When tetragonal Zn2CdCaF8 [I-4, no. 82] is calculated with a hybrid's calculation of manganese's light (HSE06 ΔSCF on r2SCAN+U's structure, scaled to measurement), the emission energy Eem of Mn²⁺ is 2.21 eV.